Computed values

AuCuSn₂ (R3) by GGA-PBEsol → density of states within about 0.4 eV of the Fermi level 0.372 states/eV per atom
TaNbN₂ (P6̄m2), uniaxial [0001] strain of -2% by PET-OMAD-S (machine-learned potential) → volume 11 Å³/atom
Ba₂BiSbS₆ (C2/m), uniaxial [100] strain of +1.5% by SevenNet-0 (machine-learned potential) → energy relative to the unstrained cell 0.741 meV/atom, uniaxial stress, positive in tension 0.581 GPa
NiCuAl₆ (P6̄m2) by DFT-LDA → density 4.061 g/cm³, mean distance to the nearest neighbour 2.445 Å, lattice constant a 4.205 Å, lattice constant c 7.586 Å, mean distance from the Ni site to its 11 nearest neighbours 2.611 Å
LiNaO2 (P4/mmm) by GGA-PBE (remark: doubtful: the cell is unstable against strain in DFT) → elastic constant C11 59.49 GPa, elastic constant C12 76.97 GPa, elastic constant C13 21.73 GPa, elastic constant C33 117.7 GPa, elastic constant C44 -9.33 GPa
Cs₅RbBr₆ (P3̄m1) by GGA-PBEsol → formation energy -1.9 eV/atom
Cs₂Te₃ (Cmc2₁) by GGA-PBEsol → density 5.057 g/cm³, mean distance to the nearest neighbour 3.215 Å, lattice constant a 8.343 Å, lattice constant b 12.20 Å, lattice constant c 8.373 Å, mean distance from the Te site to its first shell of neighbours 2.848 Å
zinc-blende ZnSe (F-43m) by GGA-PBE (remark: without LO-TO splitting) → highest zone-center phonon frequency 195 cm-1; vs expt.: highest zone-centre phonon 207 cm⁻¹ (zincblende, Raman scattering)
MoSSe (P6₃mc) by HSE06@PBE → calculated smallest direct gap 2.131 eV
HgMnSeTe (P3m1) by MACE-MPA-0 (machine-learned potential) → shear modulus (Hill average) 13.43 GPa, Young's modulus (Hill average) 36.03 GPa, elastic constant C11 60.33 GPa, elastic constant C12 36.43 GPa, elastic constant C13 22.02 GPa, elastic constant C33 60.87 GPa
WMoSe2Te2 (P-6m2) by GW (G0W0 from LDA) (remark: doubtful) → calculated band gap 1.0 eV
K₆Cl₅I (Cmmm) by PET-OMAD-S (machine-learned potential) → bulk modulus 17 GPa
alpha-ZnCl₂ by PBE+D3(BJ) → calculated band gap 4.0 eV
tetragonal SrTiO₃ (I4/mcm), (001) in-plane biaxial strain of -2.4% by rigid-ion Morse (force field) (remark: doubtful) → energy relative to the unstrained cell 12.05 meV/atom, mean in-plane stress, positive in tension -6.940 GPa
La₂FeAlO₆ (Fm3̄m) by GGA-PBEsol (remark: doubtful: the run may have ended in a false, metastable or unconverged electronic or spin state) → lattice constant a 7.676 Å, density 6.707 g/cm³, mean distance to the nearest neighbour 2.049 Å, shortest distance from La to its first shell of neighbours 2.714 Å, longest distance from La to its first shell of neighbours 2.714 Å
MnP-type CrP, (001) in-plane biaxial strain of +0.75% by PET-OMat-S (machine-learned potential) → energy relative to the unstrained cell 1.473 meV/atom, mean in-plane stress, positive in tension 2.520 GPa